DFT results

ZrHfCN in P4/mmm by PET-OMat-S (machine-learned potential) -> volume 12.3 A^3/atom
Pb5SSe4 in I4/mmm, -2.25% biaxial strain in the (110) plane by GFN1-xTB (tight binding) -> volume 24.3 A^3/atom
KPtCoF5 in Imma by PBE+U -> volume 15.8 A^3/atom
CoFeB$_{2}$ in Amm2 by PET-OMat-S (machine-learned potential) -> volume 7.9 A^3/atom
BiAlSc$_{2}$O$_{6}$ in R3, +1% (0001) biaxial strain by PBEsol -> volume 11.6 A^3/atom
NiPdFe$_{6}$ in P4/mmm by EAM (force field) (remark: doubtful: it relaxed to a cell whose proportions differ from the given one's by over 8%) -> volume 12.0 A^3/atom
TiZrS$_{4}$ in P$\bar{3}$m1, +1% (0001) biaxial strain by SevenNet-0+D3(BJ) (machine-learned potential) -> volume 20.2 A^3/atom
Zn$_{2}$CdMgSe$_{4}$ in P3m1 by PBE -> volume 26.0 A^3/atom
W$_{3}$Ge$_{2}$Si$_{4}$ in Cm, 2 GPa by PET-OMAD-S (machine-learned potential) -> volume 13.8 A^3/atom
AgP$_{2}$ in P2$_{1}$/c by SevenNet-0 (machine-learned potential) -> volume 18.8 A^3/atom [observed: volume 18.76 Å³/atom (diffraction)]
hexagonal WC in P$\bar{6}$m2 by PBE+SOC -> volume 10.6 A^3/atom [observed: volume 10.38 Å³/atom (300 K, diffraction)]
MnP-type PtGe, uniaxial strain ∥ [010]: +2% by PET-OMAD-S (machine-learned potential) -> volume 16.2 A^3/atom [observed: unstrained PtGe (Pnma): volume 16.14 Å³/atom (diffraction)]
TiHfSi$_{4}$ in Amm2, uniaxial strain ∥ [100]: +0.75% by PBEsol -> volume 15.0 A^3/atom
WK$_{2}$Br$_{3}$I$_{3}$ in R3m by PBEsol -> volume 34.3 A^3/atom
Mo$_{2}$S$_{3}$Se in R3m, -2% (0001) biaxial strain by MACE-MPA-0+D3(BJ) (machine-learned potential) -> volume 17.7 A^3/atom
Ga$_{3}$In$_{4}$Sb$_{7}$ in R3m by PBE -> volume 33.8 A^3/atom
WTaC in P3m1 by PET-OMAD-S (machine-learned potential) -> volume 12.9 A^3/atom
Al$_{2}$Se$_{2}$Te in R$\bar{3}$m by PBE+D3(BJ) -> volume 22.8 A^3/atom
Sn$_{5}$S$_{2}$Te$_{3}$ in I4/mmm by PET-MAD-S 1.6 (machine-learned potential) -> volume 29.6 A^3/atom
SrIBr in P4/nmm, 1 GPa by PBE+D3(BJ) -> volume 36.1 A^3/atom
Al$_{2}$YN$_{3}$ in P$\bar{3}$m1 by PBEsol -> volume 10.3 A^3/atom
SnTiO$_{4}$ in F$\bar{4}$3m by MACE-MPA-0 (machine-learned potential) -> volume 27.4 A^3/atom
BaCs in C2/m by PET-MAD-S 1.6 (machine-learned potential) -> volume 85.6 A^3/atom
B5P2As2Sb in Imm2 by LDA -> volume 13.2 A^3/atom
Mn$_{2}$OS in P2$_{1}$/m, -2.4% (100) biaxial strain by SevenNet-l3i5 (machine-learned potential) (remark: doubtful: it relaxed to a cell whose proportions differ from the given one's by over 8%) -> volume 15.3 A^3/atom
KMgBi in P4/nmm by LDA -> volume 31.5 A^3/atom
Al$_{3}$InB$_{2}$N$_{6}$ in Cm by PET-MAD-S 1.6 (machine-learned potential) -> volume 11.7 A^3/atom
face-centered cubic Pd, 7.5 GPa by AM05 -> volume 13.9 A^3/atom [observed: Pd (Fm-3m) at ambient pressure: volume 14.71 Å³/atom (diffraction)]
Al2PAs in R3m, -1.2% biaxial strain in the (0001) plane by GFN1-xTB (tight binding) -> volume 21.1 A^3/atom
Mo4Cr2CN5 in P3m1, -1.2% biaxial strain in the (0001) plane by SevenNet-0 (machine-learned potential) -> volume 9.6 A^3/atom
ZrHfO$_{4}$ in P$\bar{4}$m2 by SevenNet-l3i5 (machine-learned potential) -> volume 11.5 A^3/atom
SbIn$_{2}$Bi$_{3}$ in P$\bar{6}$m2 by CHGNet 0.3.0 (machine-learned potential) -> volume 33.5 A^3/atom